DFT results

At the PBEsol level, spinel trinickel tetraselenide (ε_biax = +0.5% in the (001) plane) shows a mean atomic volume of 17 Å^3/atom. Experiment gives unstrained Ni3Se4 (C2/m) a volume of 16.79 Å³/atom (diffraction).

According to PET-MAD-S 1.6 (machine-learned potential), In2SiSTe2 (P3m1) has a mean atomic volume of 27 Å^3/atom.

At the MACE-MPA-0 (machine-learned potential) level, Mo3WNb3 (Fmm2) (under uniaxial strain of -2.25% in the [010] direction) shows a mean atomic volume of 17 Å^3/atom.

At the rev-vdW-DF2 level, arsenic dioxide (AsO2) (Pmna) (at 3 GPa) shows a mean atomic volume of 13 Å^3/atom. Measurements on AsO2 (Pnma) at ambient pressure find a volume of 13.63 Å³/atom (diffraction).

At the rVV10 level, InB2N3 (P63/m) (at 3 GPa) shows a mean atomic volume of 11 Å^3/atom.

According to optPBE-vdW, Ag2Se3 (R-3m) has a mean atomic volume of 22 Å^3/atom.

At the SOGGA11 level, Rb4F3Br (Pmmm) shows a mean atomic volume of 38 Å^3/atom.

At the PET-OMat-S (machine-learned potential) level, Fe2CaSrO4 (I4/mmm) shows a mean atomic volume of 14 Å^3/atom.

According to r2SCAN, Mn2CaCs2Te4 (C2/m) (ε_biax = +1.6% in the (010) plane) has a mean atomic volume of 38 Å^3/atom.

At the r²SCAN+SOC level, Pt3Nb (Pm-3m) (under uniaxial strain of +1.5% in the [001] direction) shows a mean atomic volume of 16 Å^3/atom. In experiments on unstrained Pt3Nb (P21/m), the volume is 15.35 Å³/atom (diffraction).

According to r²SCAN+SOC, Lu3Si7 (Cmmm) has a mean atomic volume of 17 Å^3/atom.

At the SevenNet-l3i5 (machine-learned potential) level, Cu2DySi2 (I4/mmm) (under uniaxial strain of +2% in the [001] direction) shows a mean atomic volume of 16 Å^3/atom.

According to PET-MAD-S 1.6+D3(BJ) (machine-learned potential), AgLi3Cl4 (R3m) has a mean atomic volume of 21 Å^3/atom.

At the MACE-MPA-0+D3(BJ) (machine-learned potential) level, C4Cl3CoO4Sn (R3) shows a mean atomic volume of 21 Å^3/atom.

According to rev-vdW-DF2, zirconium disilicide (ZrSi2) (P6222) has a mean atomic volume of 17 Å^3/atom. Experiment gives ZrSi2 (Cmcm) a volume of 16.79 Å³/atom (diffraction).

According to PBEsol, SnIn3Au8 (R3m) has a mean atomic volume of 20 Å^3/atom.

At the PBEsol level, Ag2HgSiSe2Te2 (Pm) (-3.6% uniaxial strain along [001]) shows a mean atomic volume of 27 Å^3/atom.

According to r²SCAN-L, W3Ta2 (R-3m) (under uniaxial strain of -3% in the [0001] direction) has a mean atomic volume of 17 Å^3/atom.

At the CHGNet 0.3.0 (machine-learned potential) level, CoPuC2 (Amm2) (ε_biax = +0.75% in the (001) plane) shows a mean atomic volume of 12 Å^3/atom.

According to MACE-MPA-0 (machine-learned potential), BaGe7P12 (R-3) has a mean atomic volume of 22 Å^3/atom.

According to CHGNet 0.3.0 (machine-learned potential), BiScBa2N6 (P4/mmm) (under uniaxial strain of +0.8% in the [110] direction) has a mean atomic volume of 17 Å^3/atom.

According to PBEsol, Ag2PbGeO4 (P-6m2) has a mean atomic volume of 16 Å^3/atom.

At the PBEsol level, AuIr3Y4 (P4/mmm) (under uniaxial strain of +3% in the [100] direction) shows a mean atomic volume of 20 Å^3/atom.

According to HSE06+D3, C10H12N2O8Te2 (P-1) has a mean atomic volume of 11 Å^3/atom.